First-principles data

Compound	Symmetry	Method	Volume [Å³/atom]	experiment
AgF2	P21/c	PBE+D3(BJ)	15	AgF2 (Pbca): volume = 13.80 Å³/atom (diffraction)
ordered ZnS0.5Se0.5	P3m1, no. 156	DFT (PBEsol)	21	-
BaPbF2ClI	Pm, no. 6	DFT (PBEsol)	24	-
cubic GaN	-	PET-OMat-S (machine-learned potential)	12	GaN (P63mc): volume = 11.52 Å³/atom (diffraction)
ordered Sb2Se0.5S1.5Te	Pm, no. 6	PBE+D3(BJ)	26	-
Si5GeC2	I-42m	DFT-LDA	14	-
Cu2O	Pn-3m, no. 224	PET-OMAD-S (machine-learned potential)	13	volume = 12.96 Å³/atom (diffraction)
Sn3SiGe2O12	P2, no. 3	MACE-MPA-0 (machine-learned potential)	16	-
In4Ga2PNAs4	C222, no. 21	PET-MAD-S 1.6 (machine-learned potential)	24	-
SnGeSSe	Pmc21	PET-OMat-S (machine-learned potential)	25	-
Ce2Cu3Zn	Cm	DFT (PBEsol)	18	-
ordered GaSe0.5S0.5	P-3m1, no. 164	PBEsol+D3(BJ)	22	-
ordered ZnTe0.25Se0.25S0.5	P-42m, no. 111	MACE-MPA-0 (machine-learned potential)	23	-
TaNbAs2P2	Cm	DFT (PBEsol)	17	-
Na4Ta3SbO12	P-1	DFT (r2SCAN)	12	-
GaAl5Sb5As	Pmm2, no. 25	PET-MAD-S 1.6 (machine-learned potential)	28	-
PdTeSe	P3m1	DFT (PBE)	23	-
CaSn3Te4	Pm-3m, no. 221	PET-MAD-S 1.6 (machine-learned potential)	32	-
ordered Sn0.375Ge0.625	P-43m, no. 215	PET-MAD-S 1.6 (machine-learned potential)	27	-
rock-salt SnTe	-	DFT (r2SCAN)	32	volume = 31.45 Å³/atom (diffraction)
TiNbO4	Cmmm	SevenNet-0 (machine-learned potential)	11	-
ordered Mg0.25Cd0.5Zn0.25O	P3m1, no. 156	MACE-MPA-0 (machine-learned potential)	15	-
YScInN3	Imm2	SevenNet-0 (machine-learned potential)	13	-
HfZrSiGeO8	I-4m2	RPBE	12	-